DFT results

Formula & Space group & Case & Functional & Remark & Calculated E$_{g}$ (direct) [eV] & observed \\
\hline
alpha-cesium chloride & - & - & BEEF-vdW & - & 5.14 & band gap 8.3 eV \\
tetragonal thallium monoselenide & - & geometry optimized at the r²SCAN+rVV10 level & HISS & - & 1.24 & smallest direct gap 0.99 eV (in the basal plane, polarised optical measurement) \\
perovskite europium manganite & - & - & r²SCAN0 & - & 3.10 & - \\
BaHgS2 & Pmc21 & on the r2SCAN+rVV10 structure & G0W0@r²SCAN & - & 2.37 & - \\
monazite-type strontium chromate & - & - & r²SCANh & - & 4.08 & - \\
α-iron tetraphosphide & #14 & - & optB88-vdW & - & 0.92 & band gap 0.32 eV (monoclinic, 300 K, thermal gap, twice the resistivity activation energy, resistivity vs temperature) \\
paratellurite (tellurium dioxide) & - & structure relaxed at the r²SCAN level & an optimally tuned hybrid with spin-orbit coupling & - & 4.55 & smallest direct gap 3.79 eV (alpha-TeO2 (paratellurite), powder, diffuse reflectance spectroscopy) \\
La3CuO2S3 & Pnma & - & optB86b-vdW & - & 0.99 & - \\
Sr$_{2}$Bi$_{2}$O$_{5}$ & #62 & - & r²SCAN0 & - & 4.29 & - \\
monoclinic chlorate of potash & - & - & B3LYP & - & 7.55 & band gap 8.0 eV (reflection and photoemission yield spectra) \\
Rb3Nb2AsSe11 & Cc & - & LAK & - & 1.72 & - \\
orthorhombic bismuth tantalate & - & - & PBE0 & - & 5.30 & BiTaO4 (P-1): band gap 3.06 eV (powder, UV-vis diffuse reflectance) \\
BaFeSi$_{4}$O$_{10}$ & #130 & - & HSEsol & - & 4.21 & - \\
La4InSbS9 & P41212 & - & r²SCAN0 & - & 4.17 & optical gap 2.07 eV \\
CaZn$_{2}$P$_{2}$ & #164 & structure relaxed at the r²SCAN level & r²SCAN0 & - & 2.81 & - \\
SrBi2O6 & P-31m & on the r2SCAN structure & HISS & - & 3.58 & - \\
enargite-type copper thiophosphate & - & - & HSEsol & - & 2.53 & - \\
chalcopyrite cadmium tin phosphide & - & geometry optimized at the r²SCAN+rVV10 level & HLE17 & - & 0.75 & band gap 1.23 eV (77 K, direct, A transition, photoluminescence) \\
Cs4Ge(P2Se6)2 & Pca21 & - & RPBE & it relaxed far from the starting structure & 1.57 & - \\
NiSO4·H2O & C2/c & - & AM05 & - & 1.23 & - \\
pyrochlore lanthanum hafnium oxide & - & - & r²SCAN0 & - & 7.13 & - \\
rock salt strontium sulphide & #225 & geometry optimized at the r²SCAN+rVV10 level & HLE17 & - & 3.91 & smallest direct gap 4.83 eV (NaCl structure, 2 K, at X) \\
Tl$_{4}$Nb$_{2}$S$_{11}$ & #2 & geometry optimized at the r²SCAN+rVV10 level & HISS & - & 2.20 & - \\
RbSn2Br5 & I4/mcm & on the r2SCAN+rVV10 structure & CAM-B3LYP & - & 5.93 & optical gap 3.2 eV (powder, optical spectroscopy) \\